Computed values

In the lab, SrO (Fm-3m) shows a volume of 17.01 Å³/atom (diffraction). Calculations on rock salt SrO [Fm-3m] with r2SCAN meta-GGA yield a volume of 17.3 Å³ per atom.